DFT results

When Ti3Mo3Ge2Si (P-62m) (+1% uniaxial strain along [0001]) is calculated with r²SCAN (remark: without LO-TO splitting), the top zone-centre optical mode is 448 cm⁻¹.
We ran MACE-MPA-0 (machine-learned potential) on Co₃NiFe₄ (Im3̄m) (remark: without LO-TO splitting) and found that its top zone-centre optical mode is 268 cm⁻¹.
When TiPtZnIn (F-43m) is calculated with BEEF-vdW (remark: without LO-TO splitting), the top zone-centre optical mode is 172 cm⁻¹.
We ran GGA-PBEsol on Sc₂Y (I4/mmm) (remark: without LO-TO splitting) and found that its top zone-centre optical mode is 187 cm⁻¹.
When Ga₄P₃Sb (Amm2) (in the unit cell of In₄P₃Sb) is calculated with GGA-PBEsol (remark: without LO-TO splitting), the top zone-centre optical mode is 271 cm⁻¹.
We ran r2SCAN+D4 on BSiPN₄ (R3) ((101̄0)-plane biaxial strain: +4.5%, cell clamped out of plane) (remark: without LO-TO splitting) and found that its top zone-centre optical mode is 1212 cm⁻¹.
When HfZnBi (I4/mmm) (in the unit cell of TiZnBi) is calculated with r²SCAN (remark: without LO-TO splitting), the top zone-centre optical mode is 196 cm⁻¹.
When TaWSe₂Te₂ (P3m1) is calculated with r2SCAN+rVV10 (remark: without LO-TO splitting), the top zone-centre optical mode is 273 cm⁻¹.
We ran PET-MAD-S 1.6+D3(BJ) (machine-learned potential) on CuAu-ordered copper aluminium diselenide (P4̄m2) (under uniaxial strain of -0.8% in the [110] direction) (remark: without LO-TO splitting) and found that its top zone-centre optical mode is 389 cm⁻¹.
As measured, CdGa2S4 (I-4) has a highest zone-centre phonon of 363 cm⁻¹ (single crystal, room-temperature Raman). We ran MACE-MPA-0 (machine-learned potential) on defect chalcopyrite cadmium thiogallate (I4̄) (remark: without LO-TO splitting) and found that its top zone-centre optical mode is 331 cm⁻¹.
When calcium gallate (CaGa₂O₄) (Cmcm) is calculated with MACE-MPA-0 (machine-learned potential) (remark: without LO-TO splitting), the top zone-centre optical mode is 650 cm⁻¹.
When KGeSb (P3m1) is calculated with WC (remark: without LO-TO splitting), the top zone-centre optical mode is 218 cm⁻¹.
When In₆As₅N (P31m) (+1% isotropic strain within the (101̄0) plane) is calculated with GGA-PBEsol (remark: without LO-TO splitting), the top zone-centre optical mode is 469 cm⁻¹.
When LuBiO4 (P2/c) is calculated with GGA-PBEsol (remark: without LO-TO splitting), the top zone-centre optical mode is 630 cm⁻¹.
When Ni₂CuSn (I4/mmm) (-2% isotropic strain within the (001) plane) is calculated with PET-MAD-S 1.6 (machine-learned potential) (remark: without LO-TO splitting), the top zone-centre optical mode is 246 cm⁻¹.
When Mg₃Pt₂Au (P4/mmm) (-1.5% isotropic strain within the (110) plane) is calculated with GGA-PBEsol (remark: without LO-TO splitting), the top zone-centre optical mode is 328 cm⁻¹.
When Zr₂TiNbGe₂ (P4̄m2) is calculated with GGA-PBEsol (remark: without LO-TO splitting), the top zone-centre optical mode is 321 cm⁻¹.
We ran GGA-PBEsol on ZnIn₂SeS₃ (Cm) (remark: without LO-TO splitting) and found that its top zone-centre optical mode is 326 cm⁻¹.
We ran GGA-PBEsol on CoCuGa₂ (I4̄m2) (remark: without LO-TO splitting) and found that its top zone-centre optical mode is 238 cm⁻¹.
When AuIn2 (Fm-3m) (-0.5% biaxial strain in the (110) plane) is calculated with LDA (remark: without LO-TO splitting), the top zone-centre optical mode is 142 cm⁻¹.
We ran PET-MAD-S 1.6+D3(BJ) (machine-learned potential) on Cu₂In₂S₃Te (C2) (+3.6% shear deformation between [100] and [010]) (remark: without LO-TO splitting) and found that its top zone-centre optical mode is 313 cm⁻¹.
When TaZr4TiN6 (P4mm) is calculated with PET-OMat-S (machine-learned potential) (remark: without LO-TO splitting), the top zone-centre optical mode is 616 cm⁻¹.
We ran MACE-MPA-0 (machine-learned potential) on LuAgSSe (R3̄m) (remark: without LO-TO splitting) and found that its top zone-centre optical mode is 269 cm⁻¹.
When SrMgTe2 (R-3m) is calculated with HSE06 (remark: without LO-TO splitting), the top zone-centre optical mode is 219 cm⁻¹.